Calculated properties

DFT (PBEsol) run on GeHfO4 (space group Cmmm), under biaxial strain of -3.6% in the (100) plane finished: average volume per atom = 10.5 Å³ per atom [measured: unstrained GeHfO4 (I41/a): volume = 10.34 Å³/atom (diffraction)]
rev-vdW-DF2 run on AlInSe3 (space group Cmc2_1), (010) in-plane biaxial strain of +3%, no out-of-plane cell relaxation finished: calculated electronic band gap = 0.64 eV
HSE06 hybrid DFT run on PdSiZr (space group Pnma) finished: average volume per atom = 16.3 Å³ per atom
rev-vdW-DF2 run on C2HgN2Te2 (space group Cmce) finished: heat of formation = 0.62 eV per atom
SCAN run on Ag3POSe3 (space group Cm) finished: calculated electronic band gap = 0.46 eV
DFT (PBEsol) run on Ba2CuO3 (space group Immm), uniaxially strained by +2.4% along [010], zero transverse strain finished: mean density of states in a window of roughly ±0.2 eV centred on EF = 0.119 states/eV per atom, energy relative to the unstrained structure = 4.047 meV atom⁻¹, uniaxial stress (tension positive) = 3.468 GPa
DFT (PBEsol) run on AlCa4Ni4 (space group C2/m), under biaxial strain of +0.75% in the (010) plane finished: mean density of states in a window of roughly ±0.2 eV centred on EF = 0.523 states/eV per atom, energy relative to the unstrained structure = 0.729 meV atom⁻¹, average in-plane stress (tensile positive) = 0.759 GPa
HSE06 hybrid DFT run on Bi2O2Se (space group I4/mmm), -2.4% uniaxial strain along [100] finished: unit cell dimension c = 12.31 Å, density = 9.640 g/cm³, average nearest-neighbor distance = 2.485 Å, shortest Se–neighbor distance in the first coordination shell = 3.268 Å, maximum first-shell Se–neighbour separation r_max = 3.914 Å, average strain perpendicular to the loading direction = 0.742 % [measured: unstrained Bi2O2Se (I4/mmm): a = 3.886, c = 12.207 Å (high-resolution X-ray diffraction)]
HSE12 run on Hf4GaS8 (space group F-43m) finished: average volume per atom = 21.7 Å³ per atom
HSE06+D3 run on C10H7F2N3O (space group P-1), at 1 GPa (remark: doubtful) finished: orientationally averaged effective hole mass (harmonic average) = 2.065 m_0
TASK run on Al3AsSe4Zn (space group P1) (remark: doubtful) finished: average electron effective mass = 0.39 m_0
PET-MAD-S 1.6 (machine-learned potential) run on AlInN5Sc3 (space group R3m), under biaxial strain of +1.5% in the (10-10) plane finished: energy relative to the unstrained structure = 6.650 meV atom⁻¹, average in-plane stress (tensile positive) = 6.278 GPa
revTPSS run on SiSn (space group P3m1) finished: orientationally averaged effective hole mass (harmonic average) = 0.106 m_0
N12-SX run on NiSi (space group Pmmn), [001], [010] shear strain component = +3.38% finished: calculated electronic band gap = 0.00 eV [measured: unstrained NiSi (Pnma): band gap = 0 eV (metallic, no gap)]
GAM run on Cu5PtTi4 (space group P3m1) (remark: doubtful: it includes the strain energy of another functional's geometry) finished: heat of formation = 0.11 eV per atom
r2SCAN+D3(BJ) run on Bi2S4Sr (space group R-3m) finished: orientationally averaged effective hole mass (harmonic average) = 0.914 m_0, G_VRH = 22.93 GPa, Hill-averaged Young's modulus = 57.19 GPa, C11 = 92.77 GPa, C12 = 26.78 GPa
MACE-MPA-0+D3(BJ) (machine-learned potential) run on SnZrO3 (space group P4mm), -1% uniaxial strain along [110] finished: average volume per atom = 14.9 Å³ per atom
MACE-MPA-0 (machine-learned potential) run on CuNi3Sn3 (space group Cm) (remark: without LO-TO splitting) finished: highest phonon wavenumber at q = 0 (without LO–TO splitting) = 246 1/cm
PBEsol+SOC run on Ca2NdO6Ru (space group Fm-3m) (remark: doubtful) finished: net magnetization = 0.09 μ_B/atom
PET-OMat-S+D3(BJ) (machine-learned potential) run on Ag3PSe4 (space group Pmn21), -3% biaxial strain in the (001) plane finished: energy relative to the unstrained structure = 9.744 meV atom⁻¹, average in-plane stress (tensile positive) = -2.218 GPa
r2SCAN0 run on C7H12Cl6N6O6 (space group C2), at 2 GPa finished: calculated electronic band gap = 6.28 eV
r2SCAN meta-GGA run on GeS4Sc6Sn (space group C2/m) finished: shortest Ge–neighbor distance in the first coordination shell = 2.708 Å, maximum first-shell Ge–neighbour separation r_max = 2.752 Å
vdW-DF3-opt1 run on Hg2MgPb3Te6 (space group Cmmm), at p = 8 GPa finished: mean density of states in a window of roughly ±0.4 eV centred on EF = 0.276 states/eV per atom
GFN1-xTB (tight binding) run on WIr7 (space group Fm-3m) finished: bulk modulus K = 221 GPa
PET-MAD-S 1.6 (machine-learned potential) run on Cd4MgTe8Zn3 (space group P3m1) finished: bulk modulus K = 40 GPa
HSE06+D3 run on BrCN (space group P4/nmm), at p = 1.5 GPa finished: average volume per atom = 20.9 Å³ per atom
SevenNet-0 (machine-learned potential) run on MnAu5 (space group Pmmn) finished: G_VRH = 12.97 GPa, Hill-averaged Young's modulus = 37.53 GPa, Poisson's ratio νH in the Hill approximation = 0.447, polycrystalline longitudinal elastic wave velocity vl = 2.862 km/s, polycrystalline transverse sound velocity = 0.887 km/s, Debye temperature ΘD from the average sound velocity = 116.0 K
PET-OMat-S+D3(BJ) (machine-learned potential) run on TaNb2PO10 (space group Cm), at 8 GPa finished: average volume per atom = 11.5 Å³ per atom
DFT-LDA run on 3R-MoS2 (space group R3m), +1.5% shear strain between [1-100] and [0001] (remark: doubtful) finished: average electron effective mass = 0.58 m_0 [measured: MoS2 (P63/mmc): electron mass = 0.85 m_e (approximate, electron-doped surface layer, density of order 1e13 cm-2, ARPES)]
r2SCAN meta-GGA run on Pb4Fe3O8Br (space group P4/mmm), at 3 GPa finished: net magnetization = 0.92 μ_B/atom
HSE06 hybrid DFT run on Pb4SSe3 (space group R-3m) (remark: doubtful: it includes the strain energy of another functional's geometry) finished: heat of formation = -0.59 eV per atom
SevenNet-l3i5+D3(BJ) (machine-learned potential) run on HfO6Y2Zn (space group C2/m) finished: average volume per atom = 12.7 Å³ per atom